{"formula": "TiRuB3", "sg": "R-3m", "xc": "r²SCAN", "average volume per atom [A^3/atom]": 9.1}
{"formula": "low-temperature tetragonal (LTT) Nd2NiO4", "xc": "r2SCAN+U", "average volume per atom [A^3/atom]": 13.2, "expt.": "volume = 12.93 Å³/atom (diffraction)"}
{"formula": "W35C37", "sg": "#156", "xc": "r²SCAN", "bulk modulus K [GPa]": 392}
{"formula": "In2Se2S", "sg": "#141", "xc": "r2SCAN+rVV10", "bulk modulus K [GPa]": 50}